First-principles data

chalcopyrite lithium indium sulfide [I-42d, #122] by r2SCAN+rVV10 -> formation energy per atom -1.12 eV per atom
CuTaTeO6 [C2/m], no spin by hybrid DFT (HSE06) -> formation energy per atom -1.43 eV per atom
Ba3Ge2Se7 [P2_1/c, #14] by r2SCAN+rVV10 -> formation energy per atom -1.44 eV per atom
RbSnIO6 [P6_322, #182] by DFT (r2SCAN) -> formation energy per atom -1.18 eV per atom
Ce3SiI3 [I4_132, #214] by DFT (r2SCAN) -> formation energy per atom -1.35 eV per atom
Cr7(PO4)6 [P-1, #2] by r2SCAN+rVV10 -> formation energy per atom -2.40 eV per atom
AgBi2As [P4mm, #99] by DFT (r2SCAN) -> formation energy per atom 0.13 eV per atom
HfTi2N3 [Immm, #71] by DFT (r2SCAN) -> formation energy per atom -1.90 eV per atom
ZnNb12Se16 [P-1, #2] by r2SCAN+rVV10 -> formation energy per atom -0.96 eV per atom
Ca2Zn6Si3 [P-62m, #189] by DFT (r2SCAN) -> formation energy per atom -0.33 eV per atom
Si2BAs [I-42d, #122] by DFT (r2SCAN) -> formation energy per atom -0.10 eV per atom
YRh2 [P6_3/mmc, #194] by r2SCAN+rVV10 -> formation energy per atom -0.73 eV per atom [measured: YRh2 (Fd-3m): formation enthalpy -196.2 kJ/mol (powder, direct synthesis calorimetry at 1473 K)]
Ba6VO8 [Fm-3m, #225] by DFT (r2SCAN) -> formation energy per atom -2.71 eV per atom
Mg8Hg3ReS12 [P1, #1] by DFT (r2SCAN) -> formation energy per atom -1.03 eV per atom
Cs4Mg3Cl10 [Cmce, #64] by r2SCAN+rVV10 -> formation energy per atom -2.35 eV per atom
GaAl2N3 [Cmc2_1, #36] by r2SCAN+rVV10 -> formation energy per atom -1.35 eV per atom